LaZn4 (Cmcm): calculated and measured properties

Volume. Calculations give 20.03 Å³/atom with MACE-MPA-0 (machine-learned potential), 18.77 Å³/atom with DFT-PBEsol, 19.89 Å³/atom with PET-OMat-S (machine-learned potential), 18.57 Å³/atom with SOGGA, 19.86 Å³/atom with DFT-PBE and 19.34 Å³/atom with DFT-r2SCAN. Measurements give 20.01 Å³/atom (296 K, diffraction).

Formation energy. Calculations give -0.334 eV/atom with PET-OMat-S (machine-learned potential), -0.337 eV/atom with MACE-MPA-0 (machine-learned potential), -0.299 eV/atom with SOGGA, -0.318 eV/atom with DFT-PBEsol, -0.373 eV/atom with DFT-r2SCAN and -0.335 eV/atom with DFT-PBE. Measurements give -162 kJ/mol, or -0.3358 eV/atom (formation enthalpy, powder, 298 K, solution calorimetry in liquid tin) and -162 kJ/mol, or -0.336 eV per atom (formation enthalpy, give or take 0.031, at 298 K, by solution calorimetry in tin).